Simulation summary

formula, symmetry, case, method, remark, result, expt.
trigonal Ga₃AlN₄, P3m1, [0001] axis strained uniaxially by +1.6%, r²SCAN, -, lattice constant a 3.158 Å; c 20.91 Å; mass per unit volume 5.373 g cm⁻³; mean distance to the closest neighbouring atom 1.931 Å; d_min(Al–first shell) 1.906 Å; maximum distance from Al to its first-shell neighbors 1.917 Å, -
Sr3Ru2O7, I4/mmm, -1% biaxial strain in the (110) plane, r²SCAN, -, lattice constant a 3.936 Å; c 20.09 Å; mass per unit volume 6.157 g cm⁻³; mean distance to the closest neighbouring atom 2.108 Å; d_min(Sr–first shell) 2.407 Å; maximum distance from Sr to its first-shell neighbors 2.819 Å, "unstrained Sr3Ru2O7 (I4/mmm): a = 3.89, c = 20.552 Å (diffraction)"
TiCo4Al3, I4/mmm, -, r²SCAN, -, lattice constant a 4.044 Å; c 11.47 Å; mass per unit volume 6.451 g cm⁻³; mean distance to the closest neighbouring atom 2.467 Å; d_min(Co–first shell) 2.460 Å; maximum distance from Co to its first-shell neighbors 2.488 Å, -
orthorhombic Pt₃Ge, Imma, -, r²SCAN, -, lattice constant a 5.632 Å; lattice constant b 8.021 Å; c 5.436 Å; mass per unit volume 17.80 g cm⁻³; mean distance to the closest neighbouring atom 2.471 Å, -
A15 Nb₃Au, -, +1.5% equibiaxial strain in (111), r²SCAN, -, lattice constant a 5.234 Å; mass per unit volume 11.03 g cm⁻³; mean distance to the closest neighbouring atom 2.691 Å; d_min(Nb–first shell) 2.617 Å; maximum distance from Nb to its first-shell neighbors 3.279 Å; relative change in the (111) interplanar spacing -1.915 %, unstrained Nb3Au (Pm-3n): a = 5.2 Å (experimental value quoted from earlier compilations)
trigonal Ru₄IrCo, P3m1, -, GGA-PBEsol, -, lattice constant a 2.679 Å; c 12.56 Å; mass per unit volume 13.94 g cm⁻³; mean distance to the closest neighbouring atom 2.577 Å; d_min(Co–first shell) 2.522 Å; maximum distance from Co to its first-shell neighbors 2.679 Å, -
monoclinic Ta₃NbN₅, Cm, -, r²SCAN, -, lattice constant a 9.715 Å; lattice constant b 4.275 Å; c 6.856 Å; mass per unit volume 11.59 g cm⁻³; mean distance to the closest neighbouring atom 2.107 Å; interaxial angle β in the conventional cell 134.7 degrees, -
tetragonal Ba₂Au₄Zn₃Ga, P4̄m2, +3% equibiaxial strain in (001), r²SCAN, -, lattice constant a 4.884 Å; c 9.747 Å; mass per unit volume 9.487 g cm⁻³; mean distance to the closest neighbouring atom 2.811 Å; d_min(Ba–first shell) 3.407 Å; maximum distance from Ba to its first-shell neighbors 3.725 Å, -
tetragonal SrNiGe₃, I4mm, -, r²SCAN, -, lattice constant a 4.368 Å; c 9.958 Å; mass per unit volume 6.367 g cm⁻³; mean distance to the closest neighbouring atom 2.548 Å, -
monoclinic C₁₄H₁₀N₄S₄, C2/m, [001] axis strained uniaxially by -3.6%, r2SCAN+D3(BJ), -, lattice constant a 27.84 Å; lattice constant b 3.247 Å; c 7.652 Å; mass per unit volume 1.763 g cm⁻³; mean distance to the closest neighbouring atom 1.202 Å; d_min(H–first shell) 1.020 Å, -
tetragonal Sc₂BC₂, I4/mmm, +1.5% equibiaxial strain in (001), GGA-PBEsol, -, lattice constant a 3.351 Å; c 10.59 Å; mass per unit volume 3.486 g cm⁻³; mean distance to the closest neighbouring atom 1.770 Å; d_min(C–first shell) 1.483 Å; maximum distance from C to its first-shell neighbors 1.483 Å, "unstrained Sc2BC2 (I4/mmm): a = 3.326, c = 10.674 Å (diffraction)"
YCo2NiGa4, R-3m, -0.5% uniaxial strain along [0001], r²SCAN, -, lattice constant a 4.022 Å; c 25.38 Å; mass per unit volume 7.630 g cm⁻³; mean distance to the closest neighbouring atom 2.486 Å; d_min(Y–first shell) 2.937 Å; maximum distance from Y to its first-shell neighbors 2.937 Å, -
rhombohedral Pb₂SiC, R3m, -, r²SCAN, -, lattice constant a 3.388 Å; c 52.59 Å; mass per unit volume 8.662 g cm⁻³; mean distance to the closest neighbouring atom 2.380 Å; d_min(Si–first shell) 1.772 Å; maximum distance from Si to its first-shell neighbors 2.012 Å, -
monoclinic seleninyl fluoride, P2₁/m, -, HSE06+D3, doubtful: two programs disagree under rev-vdW-DF2, lattice constant a 4.199 Å; lattice constant b 7.590 Å; c 4.511 Å; mean distance to the closest neighbouring atom 1.667 Å, -
Co2Ni3Al3, Amm2, at 7.5 GPa, GGA-PBEsol, -, lattice constant a 3.689 Å; lattice constant b 7.297 Å; c 6.433 Å; mass per unit volume 7.190 g cm⁻³; mean distance to the closest neighbouring atom 2.388 Å; d_min(Ni–first shell) 2.351 Å, -
orthorhombic MnPd₅, Amm2, [100] axis strained uniaxially by +1.5%, GGA-PBEsol, -, lattice constant a 4.537 Å; lattice constant b 8.142 Å; c 4.718 Å; mass per unit volume 11.19 g cm⁻³; mean distance to the closest neighbouring atom 2.708 Å; d_min(Pd–first shell) 2.703 Å, -